Simulation summary

Al2EuSi2 (P-3m1) by WC -> net magnetization 1.37 μ_B/atom; vs experimental value: saturation moment per atom 1.4 μB (single crystal, in a saturating field, 2 K, SQUID magnetisation)
W3VS8 (P-6m2), -1.5% biaxial strain in the (0001) plane by PBE+D3(BJ) -> net magnetization 0.06 μ_B/atom
Co3PtSi4 (Amm2) by GGA-PBEsol -> net magnetization 0.17 μ_B/atom
Cr2BiLaO6 (R3), pressure: 5 GPa by HSE -> net magnetization 0.00 μ_B/atom
Pt6NiGe (P4/mmm) by WC -> net magnetization 0.00 μ_B/atom
RuV2CoO6 (R3) by GGA-PBEsol -> net magnetization 0.30 μ_B/atom
FeCl2 (R-3m) by rev-vdW-DF2 -> net magnetization 1.33 μ_B/atom; vs experimental value: saturation moment per atom 1.467 μB (single crystal, in a saturating field, 4.2 K, saturation magnetisation above the metamagnetic transition)
Mn2LiNaS4 (Pmm2), (001) plane strained biaxially by +0.5% by GGA-PBE (remark: not the ground state) -> net magnetization 0.99 μ_B/atom
Sn3CuO4, isolated sheet by HSE03 -> net magnetization 0.12 μ_B/atom
Pb2Ru3La (P6/mmm), pressure: 1.5 GPa by GGA-PBEsol -> net magnetization 0.10 μ_B/atom
AlCo8Nb3 (R3m) by GGA-PBE -> net magnetization 0.18 μ_B/atom
IrRhCo2 (R-3m) by GGA-PBE -> net magnetization 0.90 μ_B/atom
CrWO4 (Immm), [001], [010] shear strain component = +1.5% by GGA-PBE -> net magnetization 0.00 μ_B/atom
CoMnB2 (Pmn2_1), ε_[100] = -0.5%, uniaxial by GGA-PBEsol -> net magnetization 0.47 μ_B/atom; vs experimental value: unstrained Co0.5Mn0.5B (alloy, Pnma): saturation moment per atom 0.4245 μB (VSM)
Ni2Pt2Pd (Imm2), keeping the CoPt2Ni2 lattice by GGA-PBEsol -> net magnetization 0.42 μ_B/atom
MnCd4Te5 (Imm2) by GGA-PBE -> net magnetization 0.50 μ_B/atom